We ran SevenNet-0 (machine-learned potential) on Cs2AgBi (Cmcm) (remark: doubtful: it relaxed to a cell whose proportions differ from the given one's by over 8%) and found that its volume per atom is 46.0 Å³/atom.

When S (C2) is calculated with MACE-MPA-0+D3(BJ) (machine-learned potential) (remark: doubtful: it relaxed to a cell whose proportions differ from the given one's by over 8%), the volume per atom is 27.0 Å³/atom. In the lab, S (Fddd) shows a volume of 25.78 Å³/atom (diffraction).

When Ba4Zr2SnPbO12 (I4/mmm) is calculated with DFT (PBE), the volume per atom is 15.3 Å³/atom.

We ran r2SCAN meta-GGA on In4Sb3N (P-43m) and found that its volume per atom is 29.2 Å³/atom.

We ran PET-MAD-S 1.6 (machine-learned potential) on AlBN2 (P3m1) and found that its volume per atom is 8.2 Å³/atom.

We ran MACE-MPA-0 (machine-learned potential) on CdZnGeO4 (Pmc21) and found that its volume per atom is 11.2 Å³/atom.

We ran PET-OMat-S (machine-learned potential) on rhombohedral NaNbO3 (R3c) and found that its volume per atom is 12.6 Å³/atom. Measurements on it find a volume of 11.93 Å³/atom (84 K, diffraction).

When L12 Pd3Sn (Pm-3m) is calculated with CHGNet 0.3.0 (machine-learned potential), the volume per atom is 16.5 Å³/atom. In experiments on it, the volume is 15.71 Å³/atom (diffraction).

When rock-salt PbSe (Fm-3m) is calculated with DFT (PBE), the volume per atom is 30.0 Å³/atom. When PbSe (Fm-3m) is measured, the volume is 28.67 Å³/atom (298 K, diffraction).

We ran MACE-MPA-0 (machine-learned potential) on CsTlBr3 (Pm-3m) and found that its volume per atom is 41.0 Å³/atom.

We ran SevenNet-0 (machine-learned potential) on Zn3CdSe4O12 (P-1) and found that its volume per atom is 12.6 Å³/atom.

We ran PET-OMAD-S (machine-learned potential) on SrAg5 (P6/mmm) and found that its volume per atom is 20.8 Å³/atom. In the lab, it shows a volume of 21.29 Å³/atom (diffraction).

We ran SevenNet-0 (machine-learned potential) on Co2NiSi6 (P-3m1) and found that its volume per atom is 13.0 Å³/atom.

When Al2S3 (R-3c) is calculated with PET-OMat-S (machine-learned potential), the volume per atom is 17.5 Å³/atom.

When Zr2SiGe (Pmmm) is calculated with DFT (PBE), the volume per atom is 18.9 Å³/atom.

When ε-FeSi (P213) is calculated with PET-MAD-S 1.6 (machine-learned potential), the volume per atom is 10.7 Å³/atom.

When Ba3SrBiSb (Imm2) is calculated with SevenNet-0 (machine-learned potential), the volume per atom is 43.7 Å³/atom.

We ran DFT (PBEsol) on Zn4TeS2Se (Pm) and found that its volume per atom is 22.1 Å³/atom.

When Sn2GeSeTe2 (P3m1) is calculated with DFT (PBEsol), the volume per atom is 27.7 Å³/atom.

When bismuthinite (Bi2S3) (Pnma) is calculated with PET-OMat-S (machine-learned potential), the volume per atom is 26.4 Å³/atom. In the lab, it shows a volume of 25.35 Å³/atom (diffraction).

We ran DFT (PBEsol) on Sc3AlInN5 (P2/m) and found that its volume per atom is 10.9 Å³/atom.

When HfGeO4 (Cmmm) is calculated with DFT-LDA, the volume per atom is 10.7 Å³/atom. In the lab, HfGeO4 (I41/a) shows a volume of 10.34 Å³/atom (diffraction).

When Co4Si3Ge (Im-3m) is calculated with PET-OMat-S (machine-learned potential), the volume per atom is 11.2 Å³/atom.

We ran optB88-vdW on TaTi2Ge2Si4 (P2) and found that its volume per atom is 15.3 Å³/atom.